DFT results

formula & space group & case & theory & remark & magnetic moment [Bohr magnetons per atom] & measured \\
\hline
CoNi₂Cu & R3̄m, #166 & (112̄0) face, 6.2 Å thick film & BEEF-vdW & - & 0.76 & - \\
YFePdSi₂ & I4̄m2, #119 & (100) face, 5.9 Å thick film & HSE06 & doubtful & 0.63 & - \\
Ti₅Mn₄Co & P4/mmm, #123 & - & PBEsol & - & 0.18 & - \\
Ir₃Co & P6̄m2, #187 & - & PBEsol+SOC & - & 0.48 & - \\
CuCoCl3Br & P1 & - & LDA & - & 0.67 & - \\
Mn₂As & F4̄3m, #216 & - & PBEsol & doubtful & 0.33 & - \\
ZrFe₄Si₂ & P4₂/mnm, #136 & (001) face, 3.7 Å thick film & HSE06 & - & 1.71 & - \\
Co₃Al & Fm3̄m, #225 & (110) face, 7.9 Å thick film & r²SCAN & - & 1.22 & - \\
Fe₂AlB₂ & P4/mbm, #127 & - & HISS & - & 0.67 & Fe2AlB2 (Cmmm): saturation moment per atom 0.48 μB (2 K, saturation magnetisation) \\
RhCo₂Ni₂Al₅ & P4/mmm, #123 & (110) face, 4.0 Å thick film & PBEsol+SOC & doubtful & 0.15 & - \\
IrCoGa₂ & P4/mmm, #123 & (110) face, 4.2 Å thick film & LDA & - & 0.30 & - \\
V₂GeO₆ & C2/m, #12 & (100) face, 20.6 Å thick film & vdW-DF2 & - & 0.22 & - \\
LiIrF₆ & R3̄, #148 & - & PBEsol & - & 0.25 & - \\
RhCo & - & (110) surface slab, ~9 Å slab cut parallel to {100} of the cubic parent structure, with Ni occupying the outermost Co sites & PBEsol & - & 0.78 & - \\
Fe₂NiGa & I4/mmm, #139 & - & LDA & - & 1.13 & Fe2NiGa (inverse Heusler, Hg2CuTi type, F-43m): saturation moment per atom 1.222 μB (SQUID magnetometry) \\
Rh₃CoRu₃Ti & Pmm2, #25 & - & r²SCAN & - & 0.25 & - \\
Cr2Pt6B & - & (111) film, about 14 Å thick (on the ordered crystal's own axes), with V for the outermost Cr & PBEsol & - & 0.65 & - \\
MnRu5 & P2/m & - & r²SCAN & - & 0.27 & - \\
URh₂Ge₂ & P4/nmm, #129 & - & rev-vdW-DF2 & not the ground state & 0.39 & - \\
V₃Cr₃Ge₂ & R32, #155 & (101̄0) face, 5.6 Å thick film & PBEsol & doubtful & 0.00 & - \\
Tb₂Pd₂In & P4/mbm, #127 & (100) face, 3.8 Å thick film & r²SCAN & doubtful: the cell isn't fully relaxed & 2.46 & - \\
Hf₂MnRh & P4/mmm, #123 & (110) face, 4.5 Å thick film & PBEsol & - & 0.47 & - \\
Ti5CrRh4 & P4/mmm & (110) surface, 8.4 Å film & r²SCAN & doubtful & 0.21 & - \\
MnCu₃N & Pm3̄m, #221 & - & MS1 & - & 0.89 & - \\